Calculated properties

HgS4TeZn4 (#1) by DFT-PBEsol → formation energy -0.6 eV atom⁻¹
GaOPS3 (#1) by DFT-PBEsol (remark: without LO-TO splitting) → highest Γ-point phonon frequency 947 cm⁻¹
Ga3InP3Sb (#156), under 3 GPa by SOGGA → lowest optical phonon frequency at Γ (imaginary shown as negative) 34.79 cm⁻¹
CaO6SiTe (#149) by optPBE-vdW → B0 119 GPa
NaSe (#189) by PBEsol+D3 → D(E) averaged from about 0.4 eV below to about 0.4 eV above EF 0.383 states/eV per atom
InN (F-43m), +2.4% biaxial strain in the (001) plane, other dimensions held by DFT-HSE06 → computed band gap 0.2 eV; vs observed: unstrained InN (zincblende, F-43m): band gap = 0.61 eV (direct)
B2CdO6Si (#148), in the CdB2GeO6 lattice by HSE06+BSE → binding energy of the first direct exciton 0.533 eV, lowest dipole-allowed exciton energy 5.263 eV, real part of the complex refractive index at 589 nm with excitonic effects 1.870
BrCsI2K2 (#71) by PBEsol+D3(BJ) → me* 0.35 m0
full-Heusler Co2GeMn, under 5 GPa by DFT-HSE06 → computed band gap 0.0 eV; vs observed: Co2GeMn (L21 Heusler, Fm-3m) at ambient pressure: band gap = 0 eV (metallic, no gap)
HgSSb4Sc4 (#160) by DFT-r2SCAN → me* 0.45 m0
CoMnP2Sr (#119), in the SrMnIrP2 lattice by DFT (LDA) → D(E) averaged from about 0.2 eV below to about 0.2 eV above EF 0.485 states/eV per atom
GeSi3WZr (#99), in the TaWGeSi3 lattice by DFT-HSE06 → computed band gap 0.0 eV
Cd3HgS2Se2 (#25), in the HgMg3S2Se2 lattice by DFT-HSE06 → ⟨dNN⟩ 2.518 Å, average distance from the Cd site to its 4 nearest neighbors 2.537 Å
BaO3Sn (#12), in the PbSnO3 lattice by r2SCANh+SOC → computed direct gap Eg,dir 3.994 eV; vs observed: unstrained BaO3Sn (cubic perovskite, Pm-3m): smallest direct gap = 3.5 eV (approximate)
TaHfV2N4 (Pmm2) by DFT-PBEsol → lowest optical phonon frequency at Γ (imaginary shown as negative) 147.3 cm⁻¹, e-ph coupling constant 0.297, mean free path of electrons at 300 K 4.274 nm
SeTe2Zn3 (#119) by DFT (LDA) → average volume per atom 25 Å³/atom
MoPdTa2 (#123) by DFT-PBEsol → B0 231 GPa
InNaS2 (#5) by DFT-PBEsol → vt (polycrystal) 2.132 km s⁻¹, Debye temperature (elastic) 250.2 K
rock-salt PbSe (Fm-3m), +5.4% shear strain between [001] and [110] by DFT-PBEsol (remark: without LO-TO splitting) → highest Γ-point phonon frequency 61 cm⁻¹; vs observed: unstrained PbSe (Fm-3m): zone-centre TO phonon = 5.4 meV (far-infrared reflection)
HfZn4Zr3 (#229) by DFT-r2SCAN → D(E) averaged from about 0.2 eV below to about 0.2 eV above EF 0.235 states/eV per atom
Sn3SeS5 (R3), -0.75% uniaxial strain along [11-20] by DSH → computed direct gap Eg,dir 2.531 eV
In2Ga5P3As4 (R3m) by SCAN+rVV10 → formation energy -0.3 eV atom⁻¹
Al3Co4Ti (#229) by DFT-PBEsol → B0 197 GPa
S2SeZn3 (#44) by GW (G0W0@HSE06) → computed direct gap Eg,dir 3.471 eV
SeF4 (P21), at 1 GPa by rVV10 (remark: doubtful) → cell parameter a 5.091 Å, lattice constant c 5.510 Å, dilatation ΔV/V -6.558 %
α-AgGaO2, ε_[11-20] = +2%, uniaxial by PET-OMAD-S (machine-learned potential) (remark: without LO-TO splitting) → highest Γ-point phonon frequency 636 cm⁻¹; vs observed: unstrained AgGaO2 (3-layer polytype, R-3m): highest zone-centre phonon = 674 cm⁻¹ (powder, Raman)
As2Mg4NaP (#123) by DFT-PBEsol (remark: without LO-TO splitting) → highest Γ-point phonon frequency 322 cm⁻¹
GeNi3Zn3 (#166) by PET-OMat-S (machine-learned potential) → C44 37.87 GPa, Voigt-Reuss-Hill Poisson ratio ν_VRH 0.362, polycrystalline longitudinal elastic wave velocity vl 4.800 km s⁻¹, vt (polycrystal) 2.234 km s⁻¹, Debye temperature (elastic) 314.9 K
HfSn3S3Se5 (P3m1) by r2SCAN+D3(BJ) → computed band gap 0.8 eV
Br2CaClPb2Sb (#123) by PET-OMAD-S (machine-learned potential) → B0 33 GPa
Lu4Te3S3 (Pm) by DFT-HSE06 → maximum phonon frequency at Γ (simulation cell) 294.8 cm⁻¹
CaBi (P63/mmc), +0.8% biaxial strain in the (0001) plane by DFT (LDA) → D(E) averaged from about 0.2 eV below to about 0.2 eV above EF 0.333 states/eV per atom, average Fermi velocity 7.709 10⁵ m/s, direction-averaged in-plane stress σip (positive for tension) 0.698 GPa